First-principles data

Calculations on Ni3Pd [Fm-3m] with GGA-PBE (remark: doubtful: the cell is unstable against strain in DFT) yield a C11 of 136.5 GPa, a C12 of 200.1 GPa and a C44 of 113.8 GPa. Experiment gives unstrained MoS2 (P63/mmc) a highest zone-centre phonon of 470 cm⁻¹ (300 K, infrared reflectivity). With PBE+D3(BJ), we obtain for rhombohedral molybdenum disulfide (+1.5% biaxial strain parallel to (0001), zero out-of-plane strain) (remark: without LO-TO splitting) a highest phonon wavenumber at q = 0 (without LO–TO splitting) of 456 cm^-1.